## monoclinic MgMn5SSe5 [Cm]
r2SCAN results
remark: not the ground state
magnetization M: 2.08 μB/atom

## CuAgMnSbS4 [I-4]
HSE06 results
magnetization M: 0.50 μB/atom

## trigonal VPtS3Te [P3m1], on the lattice of SnPtS3Te
HISS results
magnetization M: 0.22 μB/atom

## orthorhombic intermetallic Pt2Cu3Ni3 [Fmmm]
r2SCAN+rVV10 results
magnetization M: 0.28 μB/atom

## Fe3As2 [P-3m1], on the lattice of Ru3As2
PBEsol+SOC results
remark: doubtful
magnetization M: 0.18 μB/atom

## orthorhombic intermetallic LaCo3Pd2 [Cmmm], -3% uniaxial strain along [010]
LDA results
magnetization M: 0.77 μB/atom

## BaSrCrTaO6 [F-43m], at 6 GPa
mBJ results
remark: not the ground state
magnetization M: 0.30 μB/atom

## orthorhombic intermetallic CrAu5 [Cmmm], -2.25% biaxial strain in the (001) plane
LDA results
magnetization M: 0.00 μB/atom

## tetragonal gadolinium copper manganese germanide GdCuMnGe2 [I-4m2], -2.4% biaxial strain in the (100) plane
PBEsol results
magnetization M: 2.02 μB/atom

## Mn2W [C2/m]
r2SCAN results
remark: doubtful
magnetization M: 0.92 μB/atom

## tetragonal intermetallic Cr2PtAu5 [I4/mmm]
HSE06 results
magnetization M: 1.17 μB/atom

## BaVO2 [R-3m]
HSEsol results
remark: not the ground state
magnetization M: 0.75 μB/atom

## tetragonal cobalt zinc telluride CoZn3Te4 [P-42m]
PBEsol results
magnetization M: 0.00 μB/atom

## monoclinic MoTlOCl4 [C2], -0.75% biaxial strain in the (100) plane
HSE06 results
magnetization M: 0.14 μB/atom

## trigonal calcium rhodium platinum oxide CaRhPtO6 [P312]
HSE06 results
magnetization M: 0.33 μB/atom

## ScSbCo2O6 [R3]
optB86b-vdW results
remark: not the ground state
magnetization M: 0.60 μB/atom

## Cu2Sb-type manganese aluminum germanide [P4/nmm], +1% biaxial strain in the (110) plane
r2SCAN results
magnetization M: 0.80 μB/atom
measured: unstrained MnAlGe (Cu2Sb type, P4/nmm): saturation moment per atom = 0.567 μB (spontaneous moment)

## hexagonal nickel carbodiimide [P-6m2]
BEEF-vdW results
magnetization M: 0.00 μB/atom

## tetragonal intermetallic MnCo3Ga4 [P4/mmm]
rVV10 results
magnetization M: 0.30 μB/atom

## cubic gadolinium scandium oxide Gd3ScO [Pm-3m], at 4.5 GPa
WC results
remark: not the ground state
magnetization M: 4.29 μB/atom

## rhombohedral lutetium molybdenum oxide Lu3MoO6 [R-3]
mBEEF results
magnetization M: 0.30 μB/atom

## L12 FePt3 [Pm-3m]
TASK results
remark: not the ground state
magnetization M: 1.23 μB/atom
measured: FePt3 (disordered fcc, Fm-3m): saturation moment per atom = 1 μB (disordered by cold working, low temperature)

## monoclinic intermetallic Co2PdNi2 [C2/m]
optB88-vdW results
magnetization M: 1.00 μB/atom

## SrCu3O4 [P4/mmm]
HSE06 results
magnetization M: 0.38 μB/atom

## hexagonal intermetallic Mo2Ru3Ni [P-6m2], +4.5% shear strain between [11-20] and [1-100]
r2SCAN results
magnetization M: 0.14 μB/atom

## CdVAlO4 [Imma]
r2SCAN results
magnetization M: 0.29 μB/atom

## L10 CoPt [P4/mmm]
HSE06 results
magnetization M: 1.28 μB/atom
measured: net moment = 1.2 μB/atom

## rhombohedral intermetallic FeCo4 [R-3m]
PBEsol results
magnetization M: 1.77 μB/atom
measured: Fe0.2Co0.8 (alloy): saturation moment per atom = 1.95 μB

## trigonal dysprosium manganese oxide DyMn2O6 [P-31m]
r2SCAN results
magnetization M: 0.00 μB/atom

## cubic Laves phase NdIr2
MS-B86bl results
magnetization M: 1.00 μB/atom
measured: saturation moment per atom = 0.49 μB (cubic Laves)

## tetragonal terbium osmium silicide TbOs2Si2 [I4/mmm]
HSE06 results
magnetization M: 0.00 μB/atom

## tetragonal intermetallic HfCoNiIn [I-4m2]
BEEF-vdW results
magnetization M: 0.26 μB/atom